Calculated properties

With GGA-PBEsol, we obtain for LaLuO3 (R-3c) (at 16 GPa) a calculated band gap of 3.68 eV. In experiments on LaLuO3 (perovskite, Pnma) at ambient pressure, the optical gap is 5.6 eV.
Calculations on InTaS2Se2 (Pm) with r²SCAN+rVV10 yield a calculated band gap of 0.25 eV.
With r²SCAN+D3(BJ), we obtain for LiLa4AuO8 (#65) a calculated band gap of 2.08 eV.
Calculations on RbAu3Se2 (#164) (biaxial ε_∥ = +1.2%, (0001) plane) with GW (G₀W₀@PBE) yield a calculated band gap of 1.69 eV.
Calculations on Mo2N (I41/amd) (-1% biaxial strain in the (110) plane) with GGA-PBE yield a calculated band gap of 0.00 eV. When unstrained Mo2N (phase not stated) is measured, the band gap is 0 eV (a metal, no gap).
Calculations on BaBiO2Br (#107) (-2% uniaxial deformation along [110]) with WC yield a calculated band gap of 1.75 eV.
With GW (G₀W₀@PBE), we obtain for MoSeTe (#187) (remark: doubtful) a calculated band gap of 0.82 eV.
Calculations on ordered Sc0.8Al0.2N (#166) with PBE+rVV10L (remark: doubtful: the gap is so narrow that the bands may be crossed or inverted) yield a calculated band gap of 0.10 eV.
With r²SCAN, we obtain for antiperovskite Fe3GaC a calculated band gap of 0.00 eV.
With GGA-PBE, we obtain for Au2Sb (#129) a calculated band gap of 0.00 eV.
Calculations on CsKBrI (P4mm) (+2% biaxial strain in the (100) plane, other dimensions held) with LAK yield a calculated band gap of 4.29 eV.
Calculations on PtPdGe2 (#11) (+3% uniaxial deformation along [010]) with DFT-LDA yield a calculated band gap of 0.00 eV.
Calculations on WMoTe4 (P-3m1) (+2% biaxial strain in the (0001) plane) with HSE06@PBE yield a calculated band gap of 1.03 eV.
With HSE06@PBE, we obtain for monoclinic ZrO2 (#14) a calculated band gap of 5.57 eV. In the lab, it shows a band gap of 5.5 eV.
Calculations on marcasite-type RuSb2 (Pnnm) (+1% biaxial strain in the (001) plane) with GGA-PBEsol yield a calculated band gap of 0.00 eV. In the lab, unstrained RuSb2 (Pnnm) shows a band gap of 0.3 eV (powder, 300 K, thermal activation of conductivity).
With r²SCAN, we obtain for HfSiC2 (#6) a calculated band gap of 0.65 eV.
Calculations on CsO3Cl (R3m) with r²SCAN+D4 yield a calculated band gap of 5.77 eV.
With GGA-PBE, we obtain for BaZrS3 (#194) (fixed BaZrSe3 cell) a calculated band gap of 0.32 eV. In experiments on unstrained BaZrS3 (distorted perovskite, Pnma), the band gap is 1.7 eV (powder, photoluminescence and diffuse reflectance).
With HSE, we obtain for TiGe (#216) (fixed SnGe cell) a calculated band gap of 0.85 eV.
With r²SCAN, we obtain for NbWCN (#25) (biaxial ε_∥ = -4.5%, (010) plane) a calculated band gap of 0.00 eV.
Calculations on MgPt (#221) with GGA-PBEsol yield a calculated band gap of 0.00 eV.
Calculations on alpha-Li3N with HSE yield a calculated band gap of 1.96 eV. In experiments on it, the band gap is 2.2 eV (300 K).
With HSE, we obtain for Mn2SeTe (P2/m) (-1.5% uniaxial strain along [001]) a calculated band gap of 1.28 eV. In experiments on Mn2SeTe (alloy, P63mc), the band gap is 2.7 eV (film, UV-visible optical transmission).
With PW91, we obtain for ordered Hf0.75Ti0.25N (#166) (under biaxial strain of +2.4% in the (10-10) plane, other dimensions fixed) a calculated band gap of 0.00 eV.